Computed values

r²SCAN with spin–orbit coupling predicts that CdZnS₂ (space group Pmc2₁) has a valence-band spin splitting of 0.00 meV and a SOC-induced conduction-band spin splitting of 0.00 meV.
r2SCAN gives RbSrGaF6 (space group P312) an occupation n_2p per F atom of 5.7 and a barycentre of the filled part of the F 2p band referenced to the valence band edge E_v of -0.89 eV.
r²SCAN+rVV10 predicts that PtI₂Cl₂ (space group Cmmm) has an EFG V_zz (I) of -100 ×10²¹ V/m², a quadrupole asymmetry parameter for iodine of 0.13, a magnitude of the I quadrupole coupling constant of 1667 MHz, a position of the highest-frequency peak in the iodine NQR spectrum of 498 MHz, an EFG V_zz (Cl) of 28.2 ×10²¹ V/m² and a quadrupole asymmetry parameter for chlorine of 0.09.
r2SCAN gives Cu₆GaSi (space group P-6m2) a second-order elastic constant C11 of 224 GPa, a second-order elastic constant C12 of 125 GPa, a second-order elastic constant C13 of 110 GPa, a second-order elastic constant C33 of 272 GPa and a second-order elastic constant C44 of 56.4 GPa.
r2SCAN predicts that Cu2MnAl Heusler alloy (space group Fm-3m) has a bulk modulus K of 131 GPa. As measured, it has a bulk modulus of 109.9 GPa (300 K, from the elastic constants measured by Michelutti et al.).
HSE06 predicts that Fr₂LiHoBr₆ (space group Fm-3m) (remark: 4f levels left out) has a computed E_gap of 5.45 eV.
HSE06 predicts that C₅H₉Cl₄FeN₂ (space group P2₁) has a computed E_gap of 3.38 eV.
r²SCAN with spin–orbit coupling gives Rb3Y2ScTe6 (space group C2/m) a valence-band spin splitting of 0.00 meV, an α (VB spin splitting) of 0.00 eV Å, a SOC-induced conduction-band spin splitting of 0.00 meV and a linear spin-splitting coefficient of the conduction band of 0.00 eV Å.
r2SCAN gives CsPbRhF6 (space group Imma) a hull distance of 19 meV/atom, an E_coh of 3.95 eV atom⁻¹, a ρ_calc of 5.66 g/cm^3 and a formation enthalpy with spin-orbit coupling of -2.333 eV atom⁻¹.
r2SCAN predicts that Pd3Ge (space group Cmcm) has a second-order elastic constant C11 of 160 GPa, a second-order elastic constant C12 of 152 GPa, a second-order elastic constant C13 of 144 GPa, a second-order elastic constant C22 of 210 GPa, a second-order elastic constant C23 of 146 GPa and a second-order elastic constant C33 of 242 GPa.
r2SCAN predicts that V₂W₆Mo (space group P-3m1) has a real part of the dielectric function at 633 nm of -0.88 and an imaginary part of the dielectric function at 633 nm of 25.
r2SCAN gives Au₅SnGe (space group P4/mmm) a DOS(E_F) of 0.33 per eV per atom.
r2SCAN predicts that Sc₄NiPt₃ (space group Pmmm) has a resistivity × MFP, worst axis of 9.11 ×10⁻¹⁶ Ω m².
r2SCAN gives AgRu3O12 (space group R3c) an energy separation between the spin-up and spin-down valence band maxima of 1.56 eV and an opposite-spin conduction band edge above the CBM of 0.17 eV.
r²SCAN+rVV10 predicts that Cs2Pb2ICl5 (space group Amm2) has an electron effective mass m_n* (density of states) of 0.73 m₀, an effective density of states at the conduction band edge at 300 K of 1.6e+19 cm^-3, a splitting between the lowest and second-lowest conduction bands of 0.01 eV, a hole effective mass m_p* of 0.27 m₀, a hole DOS effective mass of 0.27 m₀ and a N_V (300 K) of 3.5e+18 cm^-3.
r2SCAN gives Ca₂PdAl₃ (space group R-3m) an occupation n_4d per Pd atom of 9.4, an E_F-referenced center of mass of the occupied Pd 4d partial DOS of -3.34 eV, an occupation n_3p per Al atom of 2.7 and an E_F-referenced center of mass of the occupied Al 3p partial DOS of -2.64 eV.
r²SCAN+rVV10 predicts that CuMnP₂Se₆ (space group C2) has a computed energy gap for the semiconducting spin direction of 1.35 eV.
r2SCAN gives FrNaPbF₆ (space group P312) an EFG V_zz (Pb) of 2.38 ×10²¹ V/m², a quadrupole asymmetry parameter for lead of 0.00, an EFG V_zz (F) of 13.0 ×10²¹ V/m² and a quadrupole asymmetry parameter for fluorine of 0.04.
r2SCAN gives BaCuSn₂ (space group Cmcm) a density of states at the Fermi level with spin-orbit coupling of 0.31 per eV per atom.
r²SCAN+rVV10 gives Y₈Sn₃Te₄S (space group R-3m) a ΔH_f of -1.45 eV atom⁻¹.
r2SCAN predicts that LaRhIr₂B₂ (space group Cmmm) has a resistivity × MFP, worst axis of 25.5 ×10⁻¹⁶ Ω m².
r2SCAN predicts that CaPtGe2 (space group Immm) has a small-sphere absorption in water over the 400–700 nm range of 17 μm²/μm³ and a small-sphere absorption in water over the 700–1350 nm range of 6.8 μm²/μm³.
r²SCAN shifted to the HSE06 gap gives Nb2O2F3 (space group C2/c) a long-wavelength refractive index of 2.56, an optical permittivity ε_opt of 6.54, an index of refraction n for 589 nm light of 2.45, a birefringence Δn at long wavelengths of 0.442, a Δn(589 nm) of 1.652 and a direct optical absorption onset E_onset at 1 μm⁻¹ of 1.42 eV.
r²SCAN+rVV10 gives LaAu₂Bi (space group P6₃/mmc) a shear modulus μ of 17.7 GPa, an elastic modulus of 49.5 GPa, a Poisson ratio of 0.40, a ρ_calc of 12.4 g/cm^3, a bulk modulus −V(∂P/∂V) of 83.9 GPa and a universal elastic anisotropy (A_U) of 2.9.
r2SCAN predicts that MoPt₆In (space group P4/mmm) has an occupation n_5p per In atom of 2.1 and an E_F-referenced center of mass of the occupied In 5p partial DOS of -4.97 eV.
r²SCAN+rVV10 gives Sr₄SbP₂ (space group I-42d) a real part of the dielectric function at 633 nm of 5.8 and an imaginary part of the dielectric function at 633 nm of 0.23.
r²SCAN+rVV10 predicts that TlHg₆Se₄Br₅ (space group I4/m) has a second-order elastic constant C11 of 41.3 GPa, a second-order elastic constant C12 of 21.0 GPa, a second-order elastic constant C13 of 18.4 GPa, a second-order elastic constant C33 of 34.5 GPa, a second-order elastic constant C44 of 5.7 GPa and a second-order elastic constant C66 of 10.2 GPa.
HSE06 predicts that NbS₂F₂ (space group P-1) has a computed E_gap of 2.63 eV.
r²SCAN+U gives Mn₂CrO₆ (space group P-31m) a DOS(E_F) of 0.25 per eV per atom.
r2SCAN predicts that SrV₃O₉ (space group C222₁) has a shear modulus μ of 11.3 GPa, an elastic modulus of 29.9 GPa, a Poisson ratio of 0.33, a ρ_calc of 2.89 g/cm^3, a bulk modulus −V(∂P/∂V) of 26.8 GPa and a universal elastic anisotropy (A_U) of 2.9.
r2SCAN gives NdScSi (space group I4/mmm) a net non-4f magnetic moment of 0.99 μB per formula unit, a magnetisation excluding the 4f contribution of 0.16 T and a percent spin polarization at the Fermi level excluding 4f moments of 44.
r²SCAN+rVV10 predicts that NH₄SbCl₆ (space group C2/c) has a m_n* at 14° to the bc-plane normal of 1.6 m₀, an electron effective mass m_e* at 14° from c of 3.2 m₀ and a m_e*[010] of 4.0 m₀.